Lattice constant c: theory against experiment

CaCo2Ge2 (I4/mmm)
- calculated, DFT-r2SCAN: 10.28 Å
- calculated, DFT-PBE: 10.35 Å
- calculated, DFT-PBEsol: 10.21 Å
- measured: 10.33 Å

tetragonal CaWO4
- calculated, DFT-PBEsol: 11.25 Å
- calculated, DFT-HSE06: 11.4 Å
- calculated, DFT (LDA): 11.01 Å
- measured: 11.374 Å (scheelite, 298 K, recovered after high-pressure laser heating, powder XRD)
- measured: 11.376 Å (scheelite, single crystal, single-crystal X-ray diffraction)
- measured: 11.372 Å (scheelite, 298 K, X-ray diffraction)
- measured: 11.38 Å (scheelite)

Ba4In2S5Te2 (P4/mbm)
- calculated, DFT-PBE: 11.16 Å
- measured: 11.04 Å (X-ray diffraction at room temperature)

AgInS2 (R-3m)
- calculated, DFT-HSE06: 19.45 Å
- calculated, DFT-r2SCAN: 19.26 Å
- calculated, DFT-PBEsol: 18.77 Å
- measured: 19.364 Å (diffraction)

Yb2Ni12P7 (P-6)
- calculated, DFT-HSE06: 3.623 Å
- calculated, PBE0: 3.614 Å
- calculated, DFT-PBEsol: 3.6 Å
- measured: 3.658 Å (diffraction)

Y3Al2 (P42/mnm)
- calculated, DFT-PBE: 7.63 Å
- measured: 7.648 Å

rhombohedral perovskite HgTiO3 (R-3c)
- calculated, DFT-PBEsol: 13.63 Å
- measured: 13.604 Å (X-ray diffraction)

NdAl3B4O12 (R32)
- calculated, DFT-PBEsol: 7.278 Å
- measured: 7.307 Å (huntite type, single crystal)